{"formula": "hexagonal diamond Sn", "sg": "P63/mmc", "case": "(0001) surface, 7.6 Å film, hydrogen-capped", "xc": "PBE", "calculated band gap [eV]": 0.20, "observed": "bulk Sn (α (gray tin)): band gap = 0.0 eV"}
{"formula": "GeZrO4", "sg": "Cmmm", "case": "(010) surface plane, 10.0 Å slab", "xc": "PET-OMAD-S (machine-learned potential)", "surface energy [J/m2]": 1.30}
{"formula": "Ga2AlP3", "sg": "Imm2", "case": "(100) surface plane, 5.8 Å slab", "xc": "PBE", "ionization energy [eV]": 5.45}
{"formula": "Al2AsBi", "sg": "P3m1", "case": "(11-20) surface, 10.7 Å film", "xc": "PBE", "electron affinity [eV]": 3.79}
{"formula": "NaAg2", "sg": "Fd-3m", "xc": "PBE+D3(BJ)", "density of states within about 0.4 eV of the Fermi level [states/eV per atom]": 0.287}
{"formula": "ordered W0.5Mo0.5", "sg": "C2/m", "xc": "r²SCAN", "shortest distance between two atoms [Å]": 2.730}
{"formula": "CoVP2", "sg": "P6_3/mmc", "case": "(11-20) surface plane, 4.9 Å slab", "xc": "PBE", "density of states within about 0.2 eV of the Fermi level [states/eV per atom]": 0.536}
{"formula": "ordered Cd0.5Zn0.5S0.25Se0.75", "sg": "Pm", "case": "neutral sulfur antisite on the selenium site (site 3 of 3), 32 atoms/cell", "xc": "PBEsol", "calculated widest gap near the Fermi level [eV]": 0.841, "calculated gap between filled and empty levels [eV]": 0.841}
{"formula": "NiAl", "sg": "P2_13", "xc": "PBEsol", "density of states within about 0.2 eV of the Fermi level [states/eV per atom]": 0.304}
{"formula": "Al", "case": "(110)-oriented slab, thickness ≈ 10 Å, Ni substituted for the outermost Al", "xc": "PBE", "work function [eV]": 4.50}
{"formula": "ordered Ba0.5Sr0.5HfO3", "sg": "Fm-3m", "xc": "HSE06@PBE", "calculated band gap [eV]": 5.46}
{"formula": "Ti3NbC4", "sg": "Pm-3m", "xc": "PBEsol", "density of states within about 0.4 eV of the Fermi level [states/eV per atom]": 0.247, "shear modulus (Hill average) [GPa]": 200.4, "Young's modulus (Hill average) [GPa]": 486.6, "Poisson's ratio (Hill average)": 0.214, "longitudinal speed of sound in a polycrystal [km/s]": 9.754, "transverse speed of sound in a polycrystal [km/s]": 5.886, "observed": "Ti0.75Nb0.25C (alloy, Fm-3m): Young's modulus = 497 GPa (nanoindentation)"}
{"formula": "PbGeO2", "sg": "Pc", "case": "sheet, 1 layer", "xc": "HSE06@PBE", "calculated smallest direct gap [eV]": 3.771}
{"formula": "PtNiGeSi", "sg": "P4mm", "case": "(110) surface plane, 7.1 Å slab", "xc": "PET-OMat-S (machine-learned potential)", "surface energy [J/m2]": 0.55}
{"formula": "WRuN", "sg": "P4/nmm", "xc": "PBE", "volume [Å³/atom]": 11.7}
{"formula": "MoO3-II", "sg": "P2_1/m", "case": "nanosheet, 1-layer slab", "xc": "vdW-DF-cx", "calculated band gap [eV]": 1.55, "observed": "bulk MoO3 (Pnma): band gap = 2.9 eV (crystalline)"}
{"formula": "ordered Hg0.2Zn0.8Te", "sg": "R3m", "case": "aluminum at the zinc position (site 4 of 4), doped with 8.33% aluminum", "xc": "PBE", "lattice constant a [Å]": 4.486, "lattice constant c [Å]": 54.06, "mean distance from the doped site to its 4 nearest neighbours [Å]": 2.706, "change in volume per atom [%]": 1.500}
{"formula": "rutile RuO2", "xc": "r²SCAN", "lattice constant a [Å]": 4.482, "lattice constant c [Å]": 3.114, "observed": "a = 4.492, c = 3.107 Å (rutile, Guinier X-ray diffraction)"}
{"formula": "Al2Se3", "sg": "Cc", "case": "As substituting for Se (site 1 of 3), 1 in 18", "xc": "PBEsol", "lattice constant a [Å]": 11.67, "lattice constant b [Å]": 6.711, "lattice constant c [Å]": 7.280, "mean distance from the doped site to its 2 nearest neighbours [Å]": 2.402, "change in volume per atom [%]": -0.203}
{"formula": "ordered Ga0.5Al0.5Sb", "sg": "P-4m2", "case": "zinc at the gallium position, substitution level 1/8", "xc": "BLYP", "calculated widest gap near the Fermi level [eV]": 0.394, "calculated gap between filled and empty levels [eV]": 0.000}
{"formula": "NbMo3S7Se", "sg": "P3m1", "case": "neutral sulfur antisite on the molybdenum site (site 1 of 3), 36 atoms/cell", "xc": "PBE+D3(BJ)", "density of states within about 0.4 eV of the Fermi level [states/eV per atom]": 0.301}
{"formula": "ordered In0.4Ga0.4Al0.2P", "sg": "R3m", "xc": "LDA", "hole mass (harmonic mean over directions) [m_e]": 0.197}
{"formula": "CsCl-type MgRh", "case": "neutral magnesium vacancy, supercell of 32 atoms, under magnesium-rich conditions", "xc": "PET-MAD-S 1.6 (machine-learned potential)", "formation energy [eV]": 3.55}
{"formula": "Zr2InC MAX phase", "sg": "P63/mmc", "case": "(11-20) surface, 6.7 Å film", "xc": "LDA", "work function [eV]": 3.50}